Formula  Symmetry  Functional  Remark  Result  measured
cubic Laves phase Ir2Sr  -  r2SCAN  -  enthalpy of formation -0.33 eV per atom  -
Se point defect in the Al28Ga20N48 host  -  VASP (PBEsol, Makov-Payne)  -  depth of the thermodynamic transition level ε(+/−) -0.553 eV; correlation energy U of the defect center 1.20 eV; energy for optical ionization 0.0876 eV  -
CrMnCs3O8  R3m  r²SCAN+U  -  enthalpy of formation -1.77 eV per atom  -
Mg8Os3SiH18  Cmmm  r2SCAN  -  average volume per atom 9.5 A^3/atom  -
Li2BaSiTe4  I-42m  the study of doping limits (r²SCAN, against HSE06's band edges)  -  p-type dopability limit above the valence band edge -0.24 eV; n-type Fermi-level limit below E_C 0.16 eV  -
AlIn3P4 with a thickness of 1.15 µm and a doping concentration of 1 × 10¹⁵ cm⁻³  -  VASP (mBJ)  an upper limit  tunneling current density at breakdown (log10) -20 A/cm²  -
Pb2I3Br  R3m  r²SCAN+rVV10  -  magnetic moment per atom 0.00 μ_B/atom  -
Pb2Zr3C2  R-3m  r²SCAN+rVV10  -  K_0 116 GPa; G 69 GPa; Young modulus 173 GPa  -
BaSrCu4O4  I-4m2  r2SCAN  -  theoretical density 5.79 g/cc; ΔE vs. competing phases 24 meV per atom; crystal binding energy relative to isolated atoms 4.58 eV per atom  -
SnS:Ag ([Ag] = 10^15 cm⁻³, growth temperature 500 °C, anion share 1)  -  VASP (PBEsol)  an upper limit  log10 of the number of compensating elementary charges per cm³ 12  -
V2Ba2NaKO8  P-3m1  DD-r²SCANH with spin-orbit coupling  -  smallest vertical gap relative to the band gap E_g, both from DD-r2SCANH 0.00 eV  -
Sn2Ac2O7  Imma  r2SCAN  -  magnetic moment per atom 0.00 μ_B/atom  -
CaF2-type Ga2Pt  -  r2SCAN  -  theoretical density 10.63 g/cc; ΔE vs. competing phases -44 meV per atom; crystal binding energy relative to isolated atoms 4.42 eV per atom; electronic density of states at the Fermi level N(E_F) 0.36 per eV per atom  -
HfO2: monoclinic HfO2 with 1 N and 1 O added, in charge state −1, structure 97fe2a  -  Ours   (PBEsol)  -  energy relative to the starting structure -1.17 eV  -
Be2SrN2  I4/mcm  HSE06  -  calculated bandgap 3.13 eV  -
barium monosilicide  Pnma  PBE  -  average volume per atom 31.2 A^3/atom  BaSi (Cmcm): volume = 30.97 Å³/atom (diffraction)
W2ScB4  Immm  r2SCAN  -  average volume per atom 10.0 A^3/atom  -
Si: silicon with 1 B, 1 P and 1 H added, and 1 Si removed, in charge state +1, structure 8041d7  -  Ours   (PBEsol)  -  energy relative to the starting structure -0.18 eV  -
Ga4Mo  Im-3m  r2SCAN  -  theoretical density 6.26 g/cc; crystal binding energy relative to isolated atoms 3.57 eV per atom; electronic density of states at the Fermi level N(E_F) 0.04 per eV per atom  -
NiBaAs  P6_3/mmc  PBE  -  enthalpy of formation -0.73 eV per atom  -
Pd4Lu5  I4/mmm  r2SCAN  -  enthalpy of formation -0.82 eV per atom  -
GaSb with 12% AlSb, doped with 10^18.85 cm⁻³ Zn, grown at 550 °C with anion share 0  -  Ours   (r²SCAN)  an upper limit  log10 of the number of compensating elementary charges per cm³ 12  -
LaNi2P2  I4/mmm  PBE  -  theoretical density 6.79 g/cc; ΔE vs. competing phases 15 meV per atom; crystal binding energy relative to isolated atoms 5.15 eV per atom; electronic density of states at the Fermi level N(E_F) 0.40 per eV per atom  -
BaWS4  I-4  HSE06  -  calculated E_g^dir 2.77 eV  -